Within LDA, the (112̄0) surface plane of BaSn₅ (space group P6/mmm, no. 191) (slab thickness = 8.0 Å) is found to have a vacuum work function of 3.9 eV. The (100) surface of NbWGe2Si2 (space group C2/m) (12.2 Å film) was studied in GGA-PBEsol, where its vacuum work function equals 4.3 eV. The (112̄0) surface plane of Si₂CGe (space group P6₃mc, no. 186) (slab thickness = 5.1 Å) was studied in GGA-PBEsol, where its vacuum work function equals 5.0 eV. Within LDA, the (111) surface of L12 Ni3Fe (space group Pm-3m) (4.0 Å film) is found to have a vacuum work function of 5.1 eV. Within GGA-PBE, the (010) surface plane of Ba₃Al₂Si₂ (space group Immm, no. 71) (slab thickness = 5.0 Å) is found to have a vacuum work function of 0.2 eV. The (11-20) surface of NiAg (space group P-6m2) (5.4 Å film) was studied in LDA, where its vacuum work function equals 4.7 eV. Within r²SCAN, a two-dimensional crystal of 1T-TaS₂ (1 ML) is found to have a vacuum work function of 5.1 eV. When TaS2 (P-3m1) is measured, the work function is 5.2 eV. Within GGA-PBE, the (0001) surface of LiAg2 (space group P-3m1) (6.8 Å film) is found to have a vacuum work function of 4.2 eV. The (001) surface plane of CoNiGeSi (space group P2₁/m, no. 11) (slab thickness = 17.8 Å) was studied in optB88-vdW, where its vacuum work function equals 4.5 eV. Within GGA-PBE, the (010) surface plane of Sb₄Se₃Te₃ (space group C2/m, no. 12) (slab thickness = 6.2 Å) is found to have a vacuum work function of 4.9 eV. Within RPBE, the (111) surface plane of CaF2-type NiSi₂ (slab thickness = 9.3 Å) is found to have a vacuum work function of 4.3 eV. Experiment gives NiSi2 (Fm-3m) a work function of 5.03 eV. Within GGA-PBE, the (010) surface plane of Na₂CuO₂ (space group Immm, no. 71) (slab thickness = 4.5 Å) is found to have a vacuum work function of 2.8 eV. Within GGA-PBE, the (010) surface plane of WMo₂ (space group Fmmm, no. 69) (slab thickness = 4.4 Å) is found to have a vacuum work function of 4.5 eV. Within LDA, the (11-20) surface of NaCrSe2 (space group R-3m) (7.3 Å film) is found to have a vacuum work function of 4.3 eV. Within LDA, the (110) surface plane of TiTaC₂ (space group P4/mmm, no. 123) (slab thickness = 6.6 Å) is found to have a vacuum work function of 4.0 eV. Within GGA-PBE, a film, in (112̄0) orientation, of LaGa₂ (ca. 8 Å thick, outermost gallium exchanged for silicon) is found to have a vacuum work function of 3.8 eV.